{"formula": "V2MoSi2", "sg": "P4/mbm, No. 127", "xc": "PET-OMat-S (machine-learned potential)", "average volume per atom [Å³/atom]": 13.6}
{"formula": "CdZnSnO4", "sg": "Pmma, No. 51", "case": "-2% uniaxial deformation along [001]", "xc": "MS2", "calculated Eg^dir [eV]": 0.869}
{"formula": "Ca4Ni4Cd", "sg": "C2/m", "xc": "LDA", "density of electronic states g(E) within roughly 0.2 eV on either side of the Fermi level [states/eV per atom]": 0.540}
{"formula": "Co7PdNi2", "sg": "P3m1, No. 156", "xc": "r²SCAN", "density of electronic states g(E) within roughly 0.2 eV on either side of the Fermi level [states/eV per atom]": 0.714, "spin polarization near the Fermi level [%]": -62.15, "max. atomic spin moment ms [μ_B]": 1.966}
{"formula": "bismuth telluride", "sg": "C2/m, No. 12", "case": "under an applied pressure of 1 GPa", "experiment": "Bi2Te3 (R-3m) at ambient pressure: volume = 33.87 Å³/atom (diffraction)", "xc": "rev-vdW-DF2", "average volume per atom [Å³/atom]": 32.9}
{"formula": "TaSbRh6", "sg": "P4/mmm, No. 123", "case": "-2.4% uniaxial deformation along [110]", "xc": "GGA-PBEsol", "average volume per atom [Å³/atom]": 14.4}
{"formula": "C28H32CdO9", "sg": "C2", "experiment": "volume = 9.73 Å³/atom (295 K, diffraction)", "xc": "MACE-MPA-0+D3(BJ) (machine-learned potential)", "average volume per atom [Å³/atom]": 9.8}
{"formula": "C8H14O6Se2", "sg": "P-1, No. 2", "xc": "rVV10", "average volume per atom [Å³/atom]": 9.3}
{"formula": "Y5SiSe4", "sg": "I4/m, No. 87", "xc": "LDA", "average volume per atom [Å³/atom]": 22.6}
{"formula": "CrPt5", "sg": "P4/mmm, No. 123", "xc": "PET-OMat-S (machine-learned potential)", "incompressibility [GPa]": 219}
{"formula": "hexalithium uranate", "sg": "R-3m, No. 166", "case": "+3% uniaxial deformation along [1-100]", "xc": "r²SCAN", "relative permittivity εr (electronic contribution, averaged over directions)": 3.036, "static refractive index n(0) averaged over directions": 1.742}
{"formula": "GdNaS2", "sg": "R-3m", "experiment": "saturation moment per atom = 1.8 μB (powder, 0.5 K, SQUID magnetometry)", "xc": "MS1", "net magnetic moment μ [μB/atom]": 1.75}
{"formula": "Fe2CoPt2Ni3", "sg": "Pmmm, No. 47", "xc": "SevenNet-0 (machine-learned potential)", "average volume per atom [Å³/atom]": 12.5}
{"formula": "HfSc2Cu", "sg": "P4/mmm, No. 123", "xc": "GGA-PBEsol", "ΔEf [eV atom⁻¹]": -0.10}
{"formula": "CuCr5Se8", "sg": "F-43m, No. 216", "case": "+2.4% (001) biaxial strain, out-of-plane dimension fixed", "xc": "HSE", "max. atomic spin moment ms [μ_B]": 3.561}
{"formula": "FeCuGe", "sg": "Cmcm, No. 63", "xc": "r²SCAN", "density of electronic states g(E) within roughly 0.4 eV on either side of the Fermi level [states/eV per atom]": 0.459, "max. atomic spin moment ms [μ_B]": 2.731}